Computed values

PBEsol gives ordered Si0.5Ge0.5 (P3m1, trigonal) ((10-10)-plane biaxial strain: +2%) a strain energy of 9.281 meV atom⁻¹ and a mean in-plane normal stress in the tension-positive convention of 3.379 GPa.

PET-OMat-S (machine-learned potential) predicts that cubic LaAlO3 (Pm-3m, cubic) (-2% [001] uniaxial strain) has a strain energy of 3.772 meV atom⁻¹ and a longitudinal stress in uniaxial tension (+) or compression (−) of -5.521 GPa.

PBE predicts that HfMo3N4 (C2/m, monoclinic) (+2.4% [100] uniaxial strain) has a first-shell Mo bond distance (max.) of 2.257 angstrom and an avg. transverse strain εT of -0.624 %.

SCAN predicts that WO3 (P-42_1m, tetragonal) has a formation energy per atom of -2.29 eV/atom. Experiment gives WO3 (P21/c) a formation enthalpy of -842.9 kJ/mol.